Calculated properties

Task: estimate the HSE result for the (100) facet of BaSm2PtO5 in P4/mbm (outermost layer Sm, subsurface 2 O, from the bulk band edges) (remark: The ionisation energy lies outside the usual range, so it may be wrong; 4f levels left out).
Answer: ionization energy 2.04 eV

Task: estimate the HSE result for the (001) facet of MnVF5 in C2/c (outermost layer half a layer of MnF, subsurface F, from the bulk band edges).
Answer: ionization energy 7.38 eV

Task: estimate the HSE result for the (010) facet of K2PdP2 in Cmcm (outermost layer K, subsurface 2 P, from the bulk band edges) (remark: The ionisation energy lies outside the usual range, so it may be wrong).
Answer: ionization energy 2.13 eV

Task: estimate the HSE result for the (110) facet of NaInGe2O6 pyroxene (outermost layer O, subsurface InO, from the bulk band edges).
Answer: ionization energy 8.46 eV

Task: estimate the HSE result for the (001) facet of CuRhSnS4 in Imma (outermost layer Cu, subsurface Rh2S4, from the bulk band edges).
Answer: ionization energy 6.02 eV

Task: estimate the r²SCAN result for the (001) facet of orthorhombic BaNb2O6 in C222_1 (outermost layer 3 O, subsurface 2 Nb, from the bulk band edges).
Answer: ionization energy 7.04 eV

Task: estimate the HSE result for the (01-120) facet of CdIn4As4Se in R3m (outermost layer CdIn4As4Se, subsurface CdIn4As4Se, from the bulk band edges).
Answer: ionization energy 5.18 eV

Task: estimate the HSE result for the (0001) facet of La11Mn3C18 in R-3 (outermost layer La, subsurface La9Mn3C18, from the bulk band edges).
Answer: ionization energy 2.90 eV

Task: estimate the r²SCAN+rVV10 result for the (100) surface of cotunnite-type PbBr2 in Pnma (ending in Br over Pb and Br, from the bulk band edges).
Answer: ionization energy 7.22 eV

Q: What does r²SCAN+rVV10 give for the (010) facet of β-ReCl4 in P2/c (outermost layer 2 Cl, subsurface 2 Cl, from the bulk band edges)?
A: The ionization energy is 6.83 eV.

Q: What does HSE give for the (001) surface of BiCuS2 in Pnma (ending in S over Cu, from the bulk band edges)?
A: The ionization energy is 5.90 eV.

Q: What does HSE give for the (20-1) facet of Ba2Cd(BO3)2 in C2/m (outermost layer O, subsurface B, from the bulk band edges)?
A: The ionization energy is 6.38 eV.

Task: estimate the r²SCAN+rVV10 result for the (001) facet of AgCd2InS4 in Cm (outermost layer Cd, subsurface S, from the bulk band edges).
Answer: ionization energy 5.28 eV

Task: estimate the HSE result for the (01-2) facet of C18H10CuN4O4 in P-1 (outermost layer H (out of OH2), subsurface H, C, OH (out of OH2) and NH, from the bulk band edges).
Answer: ionization energy 7.12 eV

Task: estimate the r²SCAN+rVV10 result for the (11-1) facet of Rb2GeS3 in C2/m (outermost layer Rb, subsurface S, from the bulk band edges).
Answer: ionization energy 4.81 eV

Q: What does HSE give for the (0001) facet of MnSiF6 in R-3 (outermost layer half a layer of Mn, subsurface 3 F, from the bulk band edges)?
A: The ionization energy is 9.44 eV.

Task: estimate the r²SCAN result for the (101) surface of Al2GeS in I-42d (ending in half a plane of Al over S, Al and Ge, from the bulk band edges).
Answer: ionization energy 5.06 eV

Q: What does HSE give for the (001) facet of InSb2S4F in C2/m (outermost layer S, subsurface In, from the bulk band edges)?
A: The ionization energy is 6.19 eV.

Task: estimate the HSE result for the (001) facet of CuAuF4 in P-1 (outermost layer Au, subsurface F, from the bulk band edges).
Answer: ionization energy 8.42 eV

Q: What does HSE give for the (021) facet of Sr4RhTaO8 in Cmmm (outermost layer half a layer of Rh, subsurface O, from the bulk band edges)?
A: The ionization energy is 4.21 eV.

Task: estimate the HSE result for the (101) facet of rutile TiO2 in P4_2/mnm (outermost layer O, subsurface Ti, from the bulk band edges).
Answer: ionization energy 7.67 eV
When TiO2 (P42/mnm) is measured, the ionisation energy is 8.2 eV ((110) face).

Task: estimate the HSE result for the (101) facet of FeVMoO7 in P-1 (outermost layer O (out of FeO2), subsurface Mo, 2 O, O, FeO (out of FeO2) and 2 O, from the bulk band edges).
Answer: ionization energy 9.59 eV

Q: What does r²SCAN give for the (001) facet of Bi3RuO7 in C222_1 (outermost layer 2 O, subsurface BiRu, from the bulk band edges)?
A: The ionization energy is 5.32 eV.

Q: What does HSE give for the (010) facet of InGa2Sb3 in Cc (outermost layer InGaSb, subsurface Sb, from the bulk band edges)?
A: The ionization energy is 4.77 eV.